DFT results

According to HSE06, a BiLiF4(1 0 1) slab in I41/a (film thickness 14.3 Å) has an ionization energy of 7.77 eV. According to GGA-PBEsol, a MgCaSi2P4(1 0 0) slab in I-4 (film thickness 12.6 Å) has an ionization energy of 5.30 eV. At the r2SCAN+D3(BJ)-ATM+SOC level, a Ga2SSeTe(0 1 0) slab in Cm (film thickness 7.8 Å) shows an ionization energy of 5.87 eV. At the HSE06 level, the (11-20) surface of FrK2H3 in P-3m1 (6.2 Å film) shows an ionization energy of 3.75 eV. According to r2SCAN+D3(BJ), a two-dimensional structure of NbAuS3 in P21/m (number of layers: 2) has an ionization energy of 5.76 eV. According to GGA-PBEsol, the (11-20) surface of SrIrCoO6 in P312 (7.6 Å film) (remark: doubtful) has an ionization energy of 5.71 eV. According to mTASK, the (111) surface of ceria (CeO2) in Fm-3m (9.3 Å film) has an ionization energy of 6.18 eV. Measurements on CeO2 (Fm-3m) find an ionisation energy of 7.7 eV (film, (111) face, photoelectron spectroscopy). At the GGA-PBEsol level, a RuMg2H6(1 1 1) slab in Fm-3m (film thickness 7.6 Å) shows an ionization energy of 5.29 eV. At the AM05 level, a two-dimensional structure of Sn4HfSSe9 shows an ionization energy of 5.85 eV. At the HISS level, a BiInS2(0 1 0) slab in C2/m (film thickness 5.6 Å) (remark: doubtful: this k-mesh is coarse for a metal) shows an ionization energy of 5.67 eV. According to HSE03, the (010) surface of In2GaP2As in Cm (8.2 Å film) has an ionization energy of 5.47 eV. At the N12 level, an orthorhombic SnCaO3(1 0 0) slab (film thickness 5.7 Å) shows an ionization energy of 5.47 eV. In the lab, SnCaO3 (Pnma) shows an ionisation energy of 8.305 eV (film, 12 nm, in situ UPS). At the LDA level, a two-dimensional structure of ScSbSe3 in R3m (1 layer thick) (remark: doubtful) shows an ionization energy of 6.36 eV. At the HSE06 level, an AgAsO3(1 1 0) slab in C2/m (film thickness 4.1 Å) shows an ionization energy of 7.20 eV. According to PBEsol+D3(BJ), a LiNa2PSe4(1 0 0) slab in I-4 (film thickness 3.6 Å) has an ionization energy of 5.46 eV. At the HSE06 level, a HgCd3SeTe3(0 1 0) slab in Cm (film thickness 11.3 Å) shows an ionization energy of 5.74 eV. According to r²SCAN, a (001) thin film of NaSbS2 (≈11 Å thick, Na → Ag substitution at the outermost Na sites) has an ionization energy of 5.23 eV. According to GGA-PBEsol, the Ti(Sc) defect in a sheet of ScPS4 (substitution level 1/6) has an ionization energy of 5.00 eV. According to r2SCAN+D3(BJ)-ATM, the V(Te)⁰ defect in a sheet of Mo2Se3Te (36-site supercell) (remark: doubtful) has an ionization energy of 5.62 eV. According to GGA-PBEsol, a MgBa3Ge2(0 1 0) slab in Ibam (film thickness 7.7 Å) has an ionization energy of 0.83 eV. According to HSE12, a Cd2MgSSe2(0 1 0) slab in Imm2 (film thickness 12.6 Å) has an ionization energy of 6.84 eV. According to GGA-PBEsol, the V(S)⁰ defect (site 1 of 2) in a sheet of ZrS2Br2 (30-site supercell) (remark: doubtful) has an ionization energy of 6.23 eV. At the GGA-PBEsol level, the (010) surface of NaO in Immm (19.4 Å film) shows an ionization energy of 3.72 eV. According to r2SCAN+D4, an orthorhombic InAgS2(1 0 0) slab (film thickness 14.0 Å) has an ionization energy of 5.91 eV.